Calculated properties

Crystal & Symmetry & Case & Method & Remark & Result & observed \\
\hline
CaS2C2O6F6 & R-3 & - & SOGGA & - & electron band mass 0.95 mₑ & - \\
PdTl2F3Br & Amm2 & - & HSE06 hybrid DFT & - & calculated E_gap 2.9 eV & - \\
Hg4PbSe4Te & Imm2 & - & HSE06 hybrid DFT & - & calculated E_g^dir 0.477 eV & - \\
RuAg2O2F4 & C2/m & -3% biaxial strain in the (010) plane, other dimensions held & r2SCAN meta-GGA & - & avg. NN distance r_NN 1.923 Å; shortest F nearest-neighbour distance 1.976 Å; longest F bond length in the first coordination shell 1.976 Å & - \\
C18H10Cl2O2Se2 & P-1 & external pressure of 4 GPa & HSE06+D3 & - & cell volume per atom 10 Å³/atom & - \\
WMo2S6 & - & sheet, +1.5% biaxial strain in its plane & rev-vdW-DF2 & - & electron band mass 0.35 mₑ & - \\
Y2NbCu6 & P6/mmm & - & PET-OMat-S (machine-learned potential) & - & min. optical phonon freq. at Γ (imag. as negative) 90.16 cm-1 & - \\
Cd5Sn3 & P4/mmm & - & HSE06 hybrid DFT & doubtful: it relaxed to a cell whose proportions differ from the given one's by over 8% & cell volume per atom 25 Å³/atom & - \\
C32H34N2O2S2 & P-1 & at 1.5 GPa & r²SCAN+D3(BJ) & - & cell volume per atom 8 Å³/atom & C32H34N2O2S2 (P-1) at ambient pressure: volume = 9.44 Å³/atom (173 K, diffraction) \\
AuGaTe2 & R-3m & - & PET-MAD-S 1.6 (machine-learned potential) & - & formation energy from the elements -0.1 eV atom⁻¹ & - \\
C6N4 & P21/c & -0.8% biaxial strain in the (010) plane & r²SCAN+D3(BJ) & - & longest C bond length in the first coordination shell 1.417 Å; strain component in the direction normal to (010) 0.763 % & - \\
Zr2TeSe & P21/m & - & r2SCAN meta-GGA & - & calculated density 7.186 g/cm3; avg. NN distance r_NN 2.774 Å & - \\
C5H13Cl3N2Mg & P21 & - & HSE06+D3 & - & cell volume per atom 11 Å³/atom & - \\
ReCl6 & P-31m & (0001) plane strained biaxially by -1% & r²SCAN+rVV10 & - & cell length a 5.862 Å; lattice parameter c 5.450 Å; calculated density 4.085 g/cm3; avg. NN distance r_NN 2.282 Å; shortest Re nearest-neighbour distance 2.282 Å; longest Re bond length in the first coordination shell 2.282 Å & - \\
Sr2Pt3LiBi4 & P-4m2 & - & HSE06 hybrid DFT & without LO-TO splitting & highest Γ-point phonon frequency 337 cm-1 & - \\
double perovskite MoFeBa2O6 & - & (110) plane strained biaxially by -2.4%, remaining dimensions unchanged & SOGGA & - & density of states N(E) averaged over approximately E_F ± 0.2 eV 0.173 states/eV per atom; spin polarization P close to the Fermi level -99.44 %; max. atomic spin moment m_s 3.690 μ_B & MoFeBa2O6 (Fm-3m): ordered moment = 4.1 μB (for Fe, give or take 0.1, at 10 K, by neutron diffraction, on a powder) \\